First-principles data

aluminium thiophosphate (P-42c, no. 112) by r2SCAN+rVV10 → atomic volume 24 Å^3/atom; vs measured: AlPS4 (P222): volume = 23.99 Å³/atom (diffraction)
scheelite-type europium orthoniobate by HSE06 → atomic volume 13 Å^3/atom
KIrBi (P213) by r²SCAN → atomic volume 32 Å^3/atom
Cs3CoO3(O3) (Ima2, no. 46) by r2SCAN+U → atomic volume 26 Å^3/atom
NaMnIO6 (P312) by r2SCAN+U → atomic volume 12 Å^3/atom
TlAuS2 (P3121) by r2SCAN+rVV10 → atomic volume 23 Å^3/atom
Na2LiAuS2 (Ibam, no. 72) by r²SCAN → atomic volume 21 Å^3/atom
Mo2Ir (Cmcm, no. 63) by r2SCAN+rVV10 → atomic volume 15 Å^3/atom